crystal	space group	case	functional	computed bandgap [eV]	lab value
germanium	P4_32_12, #96	-	PBE	0.27	-
SiGe	Pmna, #53	sheared by +4.5% between the [100] and [010] axes	B3PW91	1.22	Si0.5Ge0.5 (alloy, amorphous): optical gap = 1.43 eV (film, hydrogenated a-Si,Ge:H, about 50 at.% Ge, magnetron sputtered, Tauc plot)
WMoTe4	Cm, #8	+1.6% strain along [010], no Poisson relaxation	PBE	0.80	-
Al2PAs	P3m1, #156	-	PBE+D3(BJ)	1.71	-
MgCdZn2O4	P3m1, #156	biaxially strained by -1.5% in the (0001) plane	PBE	0.45	-
antimony(III) bromide	C2/m, #12	uniaxial strain ε = -2.4% along [100]	GW (G0W0@PBEsol)	3.19	-
gallium monophosphide	P-6m2, #187	-	HSE06+D3(BJ)	0.00	GaP (phase not stated): band gap = 2.34 eV (indirect, valence band top at zone centre to X)
MgZn3O4	P3m1, #156	uniaxial strain ε = +1.5% along [0001]	GW (G0W0@PBEsol)	2.48	MgZn3O4 (alloy, P63mc): band gap = 3.83 eV (film, optical absorption)